crystal & symmetry & case & theory & remark & result & experimental value \\
\hline
ordered Ge$_{0.5}$Si$_{0.5}$O$_2$ & I4$_1$md & - & G0W0+BSE & - & n(589 nm) with excitonic effects 1.901 & - \\
ordered Mg$_{0.5}$Zn$_{0.5}$O & P4/nmm & 4:4 superlattice & HSE & - & calculated band gap 3.4 eV & Mg0.5Zn0.5O (alloy): band gap = 4.5 eV (film, metastable solid solution) \\
Na2MgCl4 & Cmmm & - & r2SCAN+D3(BJ) & - & E$_f$ -2.2 eV per atom & - \\
EuCo$_2$Ge$_2$ & I4/mmm & - & GGA-PBEsol & - & average DOS within approximately ±0.2 eV of the Fermi level 1.147 states/eV per atom; near-E$_F$ spin polarization 56.98 %; maximum local spin moment 6.670 μ_B & - \\
ordered GaTe$_{0.25}$S$_{0.75}$ & P3m1 & -2.25% equibiaxial strain in (0001) & r2SCAN+D3(BJ) & - & lattice parameter a 3.627 Å; density ρ 4.561 g/cm^3; nearest-neighbor distance averaged over all atoms 2.377 Å; shortest Ga–neighbor distance in the first coordination shell 2.338 Å; longest Ga–X distance (X = first-shell neighbor) 2.552 Å & - \\
TlPbGaF$_6$ & P3 & - & LDA & doubtful: it includes the strain energy of another functional's geometry & E$_f$ -2.5 eV per atom & - \\
Cs$_4$PdPtH$_4$ & Cmmm & - & GGA-PBEsol & doubtful & static dielectric constant 11 & - \\
PbS$_{2}$Se$_{2}$Si & #5 & - & GGA-PBEsol & - & isotropic shear modulus μ (Hill approximation) 8.78 GPa; E$_{Hill}$ 22.02 GPa; ν (Hill average) 0.254; polycrystalline P-wave velocity 2.380 km/s; polycrystalline transverse sound velocity 1.367 km/s & - \\
BaSrZn$_3$O$_5$ & Amm2 & - & HSE & - & E$_f$ -1.8 eV per atom & - \\
Ga$_2$AlP$_3$ & I$\bar{4}$m2 & (001) plane strained biaxially by +1.5%, remaining dimensions unchanged & HSE & - & calculated minimum direct energy gap 2.439 eV & - \\
ordered In$_{0.4}$Al$_{0.6}$As & R3m & - & r²SCAN & - & mean atomic volume 25 Å³/atom & - \\
Ag$_2$AuSF$_2$ & C2/c & - & SevenNet-0 (machine-learned potential) & doubtful: it relaxed to a cell whose proportions differ from the given one's by over 8% & mean atomic volume 18 Å³/atom & - \\
fluorite-type PtSn$_2$ & Fm$\bar{3}$m & +2% equibiaxial strain in (111) & optB88-vdW & - & mean atomic volume 25 Å³/atom & unstrained PtSn2 (Fm-3m): volume = 22.25 Å³/atom (diffraction) \\
KAgZn3SO3 & Cm & - & HSE & - & average bond length from O to its 2 closest atoms 1.950 Å; average bond length from S to its 2 closest atoms 2.238 Å & - \\
BaYAgSSe$_2$ & Cmcm & - & GGA-PBEsol & - & mean atomic volume 25 Å³/atom & - \\
γ-TaNO & - & - & r²SCAN & - & wavenumber of the lowest-lying optical phonon at the Brillouin zone centre (negative if imaginary) 71.75 cm-1 & - \\
ordered Cd$_{0.25}$Hg$_{0.75}$Te & P$\bar{4}$m2 & in the MgHg$_3$Te$_4$ lattice & revTPSS & - & calculated band gap 0.0 eV & - \\
NiCu$_4$ & I4/m & (001) plane strained biaxially by +2.4%, remaining dimensions unchanged & HSE & - & calculated band gap 0.0 eV & unstrained Cu0.8Ni0.2 (alloy): band gap = 0 eV (metallic, no gap) \\
Ta$_2$WSi$_6$ & C222 & - & PET-OMat-S (machine-learned potential) & - & E$_f$ -0.4 eV per atom & - \\
Lu$_2$NiZn & Amm2 & - & r2SCAN+rVV10 & - & average DOS within approximately ±0.2 eV of the Fermi level 0.726 states/eV per atom; average v$_F$ 3.508 10⁵ m/s & - \\
TaPd2 & Immm & -2.25% uniaxial strain along [001], other dimensions held & HISS & without LO-TO splitting & highest optical phonon frequency at Γ 234 cm-1 & - \\
rubidium iodate (RbIO$_3$) & Pmn2$_1$ & in the CsIO$_3$ lattice & GW (G0W0@r2SCAN) & - & calculated band gap 4.7 eV & unstrained RbIO3 (R3m): band gap = 4.0 eV (powder) \\
ZrHfS$_3$Te & P3m1 & (0001) plane strained biaxially by +1%, remaining dimensions unchanged & rVV10 & without LO-TO splitting & highest optical phonon frequency at Γ 303 cm-1 & - \\
Zr$_4$CSb$_2$P & P$\bar{3}$m1 & - & HSE & - & wavenumber of the lowest-lying optical phonon at the Brillouin zone centre (negative if imaginary) 89.24 cm-1 & - \\